How well do first-principles methods describe Rh2NiSn (Fm-3m)?

Net moment: expt.: 0.15 μB (saturation moment per atom, L2_1 Heusler, 4.2 K, in 66 kOe field) | calculated: DFT (PBE) 0.255 μB/atom; DFT-LDA 0.212 μB/atom; rSCAN 0.31 μB/atom; WC 0.237 μB/atom; r2SCAN meta-GGA 0.309 μB/atom; optPBE-vdW 0.24 μB/atom; HSE12 0.378 μB/atom; HSE06 hybrid DFT 0.353 μB/atom; revPBE 0.264 μB/atom; DFT (PBEsol) 0.245 μB/atom; PBEsol+SOC 0.241 μB/atom
Volume: expt.: 14.44 Å³/atom (diffraction) | calculated: PET-OMat-S (machine-learned potential) 14.81 Å³/atom; DFT (PBEsol) 14.24 Å³/atom; r2SCAN meta-GGA 14.46 Å³/atom; rSCAN 14.56 Å³/atom; DFT (PBE) 14.85 Å³/atom; MACE-MPA-0 (machine-learned potential) 14.74 Å³/atom
Lattice constant a: expt.: 6.136 Å (L2_1 Heusler, 293 K) | calculated: r2SCAN meta-GGA 6.14 Å; DFT (PBEsol) 6.107 Å; DFT (PBE) 6.196 Å